compound & space group & system & experiment & method & result \\
\hline
calcium molybdate (CaMoO$_4$) & Ia-3d, #230 & - & CaMoO4 (I41/a): volume 12.98 Å³/atom (diffraction) & r2SCAN+U & cell volume per atom 14.8 A^3/atom \\
Tm$_{11}$Sb$_2$Te$_{20}$ & P2/m, #10 & - & - & r2SCAN+rVV10 & density 7.01 g/cm^3; E$_{hull}$ (compound itself excluded from the hull) 27 meV per atom; N(E$_F$) 0.25 per eV per atom \\
LaAl2Ge2 & P-3m1 & (01-13) surface & - & r²SCAN & surface energy 0.79 J/m² \\
RbSc15Te16 & P-3m1 & - & - & r2SCAN+rVV10 & formation enthalpy -1.31 eV/atom \\